GGA-PBEsol gives the (100) surface plane of gamma-Nb4N3 (slab thickness = 6.5 Å) a D(E) averaged from about 0.2 eV below to about 0.2 eV above E_F of 0.523 states/eV per atom.

r2SCAN meta-GGA gives a sheet of Bi3Sb2AsSe3Te6 a ΔH_f of -0.17 eV per atom.

GGA-PBEsol predicts that Ga_{Ni} (6-fold site) in Ni3S4 (I41/amd, #141) (1 out of 12) has a cell parameter a of 6.624 Å, a unit cell dimension c of 9.370 Å, an average distance from the impurity site to the 6 nearest atoms of 2.375 Å and a volume change per atom of 2.030 %.

GGA-PBEsol gives the (11-20) surface plane of ZrWC (P3m1, #156) (slab thickness = 7.8 Å) an avg. NN distance r_NN of 2.105 Å, a film thickness t from the outermost nuclear positions of 6.438 Å and a minimum distance between any two atoms of 1.990 Å.

GGA-PBE predicts that the (001) surface plane of Ni3Ga2Sb2 (C2/m, #12) (slab thickness = 15.4 Å) has a work function φ of 4.11 eV.

PET-OMAD-S+D3(BJ) (machine-learned potential) predicts that the (11-20) surface of wurtzite MgTe (P63mc) (11.5 Å film) has a surface energy per unit area of 0.52 J/m2.

MACE-MPA-0 (machine-learned potential) predicts that Al2NP (Pmn21) has a volume per atom of 14.8 A^3/atom.

SevenNet-l3i5 (machine-learned potential) gives P_{O} (site 1 of 6) in ordered Ga0.5Al1.5O3 (Cm, #8) (1 out of 18) a substitution energy of 5.68 eV.

r2SCAN meta-GGA predicts that the (110) surface plane of TiCoCuAl (Pmm2, #25) (slab thickness = 4.4 Å) has a surface energy per unit area of 1.66 J/m2.

As measured, LiAg2Sn (Fm-3m) has a = 6.592 Å (X-ray diffraction). r2SCAN meta-GGA predicts that Heusler LiAg2Sn has a cell parameter a of 6.623 Å.

PBE+D3 gives ordered Mg0.5Zn0.5O (P4/mmm, #123) a volume per atom of 9.7 A^3/atom.

r2SCAN meta-GGA gives the (010) surface of Ta2O5 (Cmmm) (13.1 Å film) an avg. NN distance r_NN of 1.931 Å, a film thickness t from the outermost nuclear positions of 11.03 Å and a minimum distance between any two atoms of 1.882 Å.